compound	symmetry	case	measured	method	theoretical band gap E_g [eV]
YPt₄Ag	#216	-	-	HISS	0.00
ordered WS₀.₅SeTe₀.₅	#156	(0001) in-plane biaxial strain of -0.8%	-	GLLB-SC	1.25
HfZnBi	#139	-	-	PBEsol	0.00
C₂₀H₁₀N₂	#2	under an applied pressure of 6 GPa	-	evGW0@r2SCAN	1.82
SnGe5N8	F-43m	on the lattice of SnSi5N8	-	MVS	3.71
ordered In₀.₇₅Ga₀.₂₅As	#166	-	In0.75Ga0.25As (alloy, F-43m): band gap 0.57 eV (12 K, band-to-band photoluminescence peak)	PBEsol	0.00
ZrHf4Co	P4/mmm	+1.2% uniaxial strain along [001]	-	HSE06	0.00
FeNi₅As	#123	under an applied pressure of 7.5 GPa	-	HSE06	0.00
Co2Pb3	P-3m1	-	-	r²SCAN	0.00
ordered Ga₂Si₁.₅Ge₀.₅O₇	#166	-	-	HSE06	3.40
gamma-GeSe	P63mc	-	GeSe (P63mc): optical gap 0.5 eV (nanostructure, doped, 295 K, synchrotron FTIR absorbance)	HSE06	0.17
UPt₂In	#139	+3% biaxial (001) strain at constant perpendicular cell length	-	HSE06	0.00